DFT results

| Crystal | Space group | Case | Theory | Remark | Result | measured |
|---|---|---|---|---|---|---|
| Cs2CaCl2I2 | I4/mmm | -1.5% strain applied along the [100] axis | r²SCAN | - | length of lattice vector c 19.20 Å; calculated density 3.663 g/cm^3; average nearest-neighbor distance 3.123 Å; shortest Cs–X distance (X in the first shell) 3.709 Å; longest Cs bond length in the first coordination shell 3.913 Å; mean strain normal to the load axis 0.351 % | - |
| Ta2Se | P4/nmm | +2.4% uniaxial strain along [100] | r2SCAN+D3(BJ) | - | length of lattice vector c 9.864 Å; calculated density 12.95 g/cm^3; average nearest-neighbor distance 2.722 Å; shortest Ta–X distance (X in the first shell) 2.675 Å; longest Ta bond length in the first coordination shell 3.444 Å; mean strain normal to the load axis -0.760 % | unstrained Ta2Se (P4/nmm): a = 3.375, c = 9.832 Å |
| Te2SeSO8 | Cm | (010) in-plane biaxial strain of +3% | r²SCAN | doubtful: two programs disagree under PBEsol | length of lattice vector c 4.602 Å | - |
| Cd2HgZn3S6 | P3m1 | -1% biaxial strain in the (10-10) plane | r²SCAN | - | length of lattice vector c 19.55 Å; calculated density 5.066 g/cm^3; average nearest-neighbor distance 2.387 Å; shortest Zn–X distance (X in the first shell) 2.306 Å; longest Zn bond length in the first coordination shell 2.401 Å; out-of-plane strain ε_⊥ for the (10-10) orientation 1.044 % | - |
| InPbCrF6 | P3 | - | rVV10 | doubtful | length of lattice vector c 4.665 Å; mean distance between the lead site and the 3 closest atoms 2.496 Å | - |
| SrClBr | R-3m | (11-20) in-plane biaxial strain of +0.5% | r²SCAN | - | length of lattice vector c 25.43 Å; calculated density 3.578 g/cm^3; average nearest-neighbor distance 3.032 Å; shortest Cl–X distance (X in the first shell) 2.977 Å; longest Cl bond length in the first coordination shell 3.100 Å; out-of-plane strain ε_⊥ for the (11-20) orientation -0.531 % | - |
| GaAl2As3 | P3m1 | +2% biaxial strain in the (10-10) plane | r²SCAN | - | length of lattice vector c 10.02 Å; calculated density 4.107 g/cm^3; average nearest-neighbor distance 2.463 Å; shortest As–X distance (X in the first shell) 2.461 Å; longest As bond length in the first coordination shell 2.497 Å; out-of-plane strain ε_⊥ for the (10-10) orientation -1.147 % | - |
| ThOsH6 | R-3m | (10-10) in-plane biaxial strain of +1% | r²SCAN | - | length of lattice vector c 11.75 Å; calculated density 10.11 g/cm^3; average nearest-neighbor distance 1.787 Å; shortest Os–X distance (X in the first shell) 1.685 Å; longest Os bond length in the first coordination shell 1.685 Å; out-of-plane strain ε_⊥ for the (10-10) orientation -0.574 % | - |
| In2TiCl6 | C2/m | - | r2SCAN+rVV10 | doubtful | length of lattice vector c 6.799 Å | - |
| tetrataenite (NiFe) | - | +1.5% strain applied along the [100] axis | r²SCAN | - | length of lattice vector c 3.501 Å; calculated density 8.461 g/cm^3; average nearest-neighbor distance 2.505 Å; shortest Fe–X distance (X in the first shell) 2.505 Å; longest Fe bond length in the first coordination shell 2.554 Å | unstrained NiFe (tetrataenite, P4/mmm): density = 8.28 g/cm³; unstrained NiFe (tetrataenite, tetraauricupride type, P4/mmm): a = 2.533, c = 3.582 Å (primitive tetragonal cell, Z=1) |
| ordered BeSe0.5Te0.5 | I-42d | (100) in-plane biaxial strain of +2.25% | r²SCAN | - | length of lattice vector c 11.06 Å; calculated density 4.585 g/cm^3; average nearest-neighbor distance 2.323 Å; shortest Te–X distance (X in the first shell) 2.450 Å; longest Te bond length in the first coordination shell 2.457 Å; out-of-plane strain ε_⊥ for the (100) orientation -1.764 % | - |
| NaScSe2 | I-42d | - | GGA-PBEsol | doubtful | length of lattice vector c 9.747 Å | - |